Simulation summary

C1 N1 Nb1 Zr1 in P4/mmm / MACE-MPA-0 (machine-learned potential) / volume 12 Å³ per atom
manganese zirconium oxide MnZrO₃ in R3c / PBE / volume 12 Å³ per atom
Ni3Cu3Sb2 in P-4m2 / r2SCAN / volume 13 Å³ per atom
Ca2 O6 Se1 Te1 in Pm / SevenNet-l3i5 (machine-learned potential) / volume 15 Å³ per atom
phenacite-type Ge₃N₄, +2.25% uniaxial deformation along [11̄00] / LDA / volume 13 Å³ per atom
lead tin selenide Pb₄SnSe₅ in I4/mmm / GFN1-xTB (tight binding) / volume 25 Å³ per atom
As1 P1 Se3 in C2/m / PET-OMAD-S+D3(BJ) (machine-learned potential) / volume 20 Å³ per atom
osmium silicide OsSi in P6₃/mmc, relaxed from the NiAs structure type / PET-OMAD-S (machine-learned potential) / volume 14 Å³ per atom [expt.: OsSi (P213): volume = 13.22 Å³/atom (diffraction)]
P2 S1 Zn4 in P4/mmm / PBE / volume 18 Å³ per atom
lead zirconium titanium oxide Pb₂ZrTiO₆ in Pmm2 / PET-MAD-S 1.6 (machine-learned potential) / volume 14 Å³ per atom
ordered Si₂.₅Ge₀.₅N₄ in Pm, ε_biax = +2% in the (001) plane / GFN1-xTB (tight binding) / volume 12 Å³ per atom
Ti₃Nb₃Ga₂ intermetallic in Pmm2 / PET-MAD-S 1.6 (machine-learned potential) / volume 17 Å³ per atom
As1 Ga1 In2 Sb2 in Imm2 / PBEsol / volume 30 Å³ per atom
As1 Bi1 Li2 O6 in P4/m / MACE-MPA-0 (machine-learned potential) / volume 12 Å³ per atom
strontium nitride Sr₂N in R3̄m / PBE / volume 30 Å³ per atom
orthorhombic FeTe₂ / r2SCAN / volume 21 Å³ per atom [expt.: volume = 21.44 Å³/atom (diffraction)]